With r²SCAN, we obtain for Zr4V4SiGe3 in Pm a density of 6.740 g/cm³, a mean distance to the nearest neighbour of 2.608 Å, a lattice constant a of 6.830 Å, a lattice constant b of 3.586 Å, a lattice constant c of 8.195 Å and a β of the conventional cell of 90.17 °.
Calculations on Bi2VAsO8 in I-4 (cell parameters taken from Y2VAsO8) with HSE06+BSE yield a binding energy of the lowest direct exciton of 0.396 eV, an energy of the lowest bright exciton of 2.974 eV, an onset of strong absorption (10 per μm) of 2.825 eV, a reflectance at 589 nm of 20.13 % and a refractive index at 589 nm of 2.627.
Calculations on Y2Zr2Rh3 in R-3m ((0001) biaxial strain, ε = +0.5%) with r²SCAN yield a volume of 21 Å³/atom.
Calculations on gamma-trititanium pentoxide in C2/c (uniaxial strain ∥ [100]: -1.2%) with PET-MAD-S 1.6 (machine-learned potential) yield an energy relative to the unstrained cell of 0.597 meV/atom and a uniaxial stress, positive in tension of -1.505 GPa.
With N12, we obtain for delafossite PdCoO2 (sheared by +2.4% between the [1-100] and [0001] axes) a density of states within about 0.2 eV of the Fermi level of 0.195 states/eV per atom, a mean Fermi velocity of 4.373 10⁵ m/s, an energy relative to the unstrained cell of 1.021 meV/atom and a shear stress of 1.428 GPa.
With HSE06+D3, we obtain for CdSe in R-3m a volume of 31 Å³/atom. When CdSe (P63mc) is measured, the volume is 28.05 Å³/atom (diffraction).
With PET-MAD-S 1.6+D3(BJ) (machine-learned potential), we obtain for Zr2TiSn2Se10 in P3m1 (uniaxial strain ∥ [1-100]: -1.6%) an energy relative to the unstrained cell of 2.031 meV/atom and a uniaxial stress, positive in tension of -1.663 GPa.
Calculations on KBaMo6Se6 in P-6 with PET-OMAD-S (machine-learned potential) yield a lowest optical phonon at the zone centre (negative if imaginary) of 61.53 cm⁻¹.
With GGA-PBEsol, we obtain for RuNiPtIn in F-43m a volume of 15 Å³/atom.
Calculations on CaIrSn2 in Cmcm (sheared by +4.5% between the [010] and [001] axes) with BEEF-vdW yield a density of states within about 0.2 eV of the Fermi level of 0.390 states/eV per atom.
With r²SCAN, we obtain for Cu4Ge2TeSSe4 in Cm ((010) biaxial strain, ε = -2%) a theoretical band gap of 0.2 eV.
Calculations on ZrSn2PtSe8 in P2/m (pressure: 3 GPa) with HSE12 yield a theoretical band gap of 0.8 eV.
With r2SCAN+D3(BJ), we obtain for orpiment (arsenic trisulfide) in P2_1/c (under biaxial strain of +2% in the (010) plane, other dimensions fixed) a hole mass (harmonic mean over directions) of 1.231 m_e, an energy relative to the unstrained cell of 4.622 meV/atom and a mean in-plane stress, positive in tension of 1.601 GPa.
Calculations on C16H22Br6F2As2Sn in P-1 with HSE06+D3(BJ) yield a volume of 13 Å³/atom.
With OFR2, we obtain for SrPtCuGe2 in I-4m2 (remark: doubtful: it includes the strain energy of another functional's geometry) a formation energy of -0.6 eV/atom.
Calculations on NbMoAl6 in P4/mmm (uniaxial strain ∥ [001]: -1.5%) with r2SCAN+SOC yield a density of states within about 0.2 eV of the Fermi level of 0.437 states/eV per atom, an energy relative to the unstrained cell of 2.637 meV/atom and a uniaxial stress, positive in tension of -3.690 GPa.